Simulation summary

formula; space group; case; functional; remark; result; experimental value
TaReSe4; P-6m2; -; LDA; -; DOS within ~0.2 eV of E_F 0.766 states/eV per atom; -
RuNiCo; P3m1; -; MACE-MPA-0 (machine-learned potential); -; bulk modulus B 228 GPa; -
antimony trisulfide; C2/m; under biaxial strain of -1.5% in the (001) plane; r2SCAN+D3(BJ); -; volume 25.3 Å³/atom; unstrained Sb2S3 (Pnma): volume 24.37 Å³/atom (diffraction)
Pt2Ge3; Pnma; uniaxial strain ∥ [001]: +0.8%; r2SCAN; -; "DOS within ~0.4 eV of E_F 0.258 states/eV per atom; strain energy per atom 0.595 meV per atom; uniaxial stress σ (positive in tension) 1.441 GPa"; -
TiSi3O8; I-42d; ordered I212121 structure; MACE-MPA-0 (machine-learned potential); -; ΔE relative to the P-4m2 configuration -13.97 meV per atom; -
zirconia; P42/nmc; at the lattice parameters of SnO2; PBEsol; -; "mean nearest-neighbour (NN) spacing 2.054 Å; average Zr-site bond length (4 nearest neighbors) 2.054 Å"; -
Cr3Ir; Pm-3n; +1.6% uniaxial strain along [110]; PBEsol; -; volume 12.2 Å³/atom; unstrained Cr3Ir (Pm-3n): volume 12.71 Å³/atom (diffraction)
Ag2LiScF6; Fm-3m; at 6 GPa; PBE; doubtful; hole effective mass (harmonic mean over directions) 2.621 mₑ; -